First-principles data

In4TeSeS2 [Cm], sheet, 2 layers by HSE06@PBE (remark: doubtful) -> E_vac − E_CBM 4.11 eV
w-boron nitride, (10-10) slab, 11.0 Å slab by DFT (PBEsol) -> E_vac − E_CBM 2.71 eV [expt.: BN (cubic, F-43m): electron affinity = -0.3 eV]
SnGeSiN4 [P2_1/m], (010) slab, 6.3 Å slab by r2SCAN meta-GGA -> E_vac − E_CBM 5.11 eV
ilmenite-type magnesium metastannate [R-3], (11-20) slab, 5.3 Å slab by DFT (PBEsol) -> E_vac − E_CBM 4.80 eV
B1 rubidium chloride, (001) slab, 13.1 Å slab by PBE+D3(BJ) -> E_vac − E_CBM 1.19 eV [expt.: RbCl (Fm-3m): electron affinity = 0.5 eV (film, photoelectric yield with synchrotron radiation)]
ZnCdSSe [Pmc2_1], (010) slab, 7.0 Å slab by DFT-LDA -> E_vac − E_CBM 4.21 eV
cubic aluminium phosphide, (110) slab, 9.7 Å slab by DFT (PBE) -> E_vac − E_CBM 4.67 eV
rock-salt rubidium fluoride [Fm-3m], (001) slab, 11.2 Å slab by WC -> E_vac − E_CBM 0.77 eV